DFT results

PbMoO₃Se [Amm2, no. 38] by GGA-PBEsol → V/N 18.1 A^3/atom
manganese gallium nitride [Pm3̄m, no. 221], opposite spins on successive (111) layers by GGA-PBEsol → V/N 10.4 A^3/atom [expt.: Mn3GaN (Pm-3m): volume 11.85 Å³/atom (diffraction)]
tungsten molybdenum sulfide (WMo₃S₈) [Imm2, no. 44] by rev-vdW-DF2 → V/N 17.9 A^3/atom
dysprosium manganese antimonide (DyMn₄Sb₁₂) [Im3̄, no. 204] by GGA-PBE → V/N 23.8 A^3/atom
gold [I4/mmm, no. 139] by r²SCAN → V/N 17.8 A^3/atom [expt.: Au (Fm-3m): volume 16.96 Å³/atom (diffraction)]
wurtzite cadmium(II) selenide [P6₃mc, no. 186], uniaxial strain ∥ [0001]: +0.5% by GGA-PBE → V/N 29.9 A^3/atom [expt.: unstrained CdSe (P63mc): volume 28.05 Å³/atom (diffraction)]
Li₂AgHF₂ [P3̄m1, no. 164] by GGA-PBEsol → V/N 9.9 A^3/atom
NbAs2 [C2/m] by r²SCAN → V/N 18.2 A^3/atom [expt.: volume 18.01 Å³/atom (295 K, diffraction)]
Ni3AgCuIn [P3m1] by GGA-PBEsol → V/N 13.0 A^3/atom
TiTaSe₂Te₂ [P6̄m2, no. 187] by r2SCAN+rVV10 → V/N 24.9 A^3/atom
AuPAsBr [R3m, no. 160] by PET-OMAD-S+D3(BJ) (machine-learned potential) → V/N 22.6 A^3/atom
barium iridium trioxide [Pm3̄m, no. 221] by GGA-PBE → V/N 13.6 A^3/atom [expt.: volume 13.79 Å³/atom (diffraction)]
double perovskite barium zinc tungstate, uniaxial strain ∥ [110]: +2.4% by WC → V/N 13.5 A^3/atom [expt.: unstrained Ba2ZnWO6 (Fm-3m): volume 13.37 Å³/atom (diffraction)]
potassium lutetium hafnium selenide (KLuHf₂Se₆) [Amm2, no. 38] by PET-OMat-S (machine-learned potential) → V/N 29.1 A^3/atom
In2GaAlAs3P [Cm], +1.2% biaxial strain in the (001) plane by PET-OMat-S (machine-learned potential) → V/N 26.1 A^3/atom
cobalt nickel silicide (Co₃NiSi₈) [R3̄m, no. 166], under biaxial strain of +2% in the (101̄0) plane by GFN1-xTB (tight binding) → V/N 14.2 A^3/atom